DFT results

trigonal ordered Mg0.5Zn0.5S0.5Se0.5 (space group #156), P = 1.5 GPa; LDA (VWN); harmonic average of the effective mass of holes over crystal directions 0.495 m_e
L12 Pd3Pt; rSCAN (remark: doubtful: the average over energy may be far from the value at the Fermi level itself, and can even change the other way); density of states within about 0.4 eV of the Fermi energy 1.536 states/eV per atom
tetragonal ordered Hf0.5Ti0.5O2 (space group #141); PBEsol (remark: without LO-TO splitting); ω_max(Γ) 915 cm^-1
CaCuO2 (space group P4/mmm), +2% biaxial strain in the (100) plane, other dimensions held; PBE+D3(BJ) (remark: doubtful); average in-plane stress (tensile positive) 5.013 GPa
hcp metallic lithium (space group #194); r2SCAN; volume per atom 21.1 Å³/atom [measured: volume = 21.34 Å³/atom (78 K, diffraction)]
bcc columbium; LDA; density of states within about 0.2 eV of the Fermi energy 1.503 states/eV per atom; average Fermi velocity 5.705 10⁵ m/s
tetragonal HfSnC2 (space group #115); r2SCAN; average electron effective mass 0.31 m_e
cubic dirubidium sulfide, +0.75% uniaxial deformation along [001]; PBE (remark: doubtful); harmonic average of the effective mass of holes over crystal directions 2.709 m_e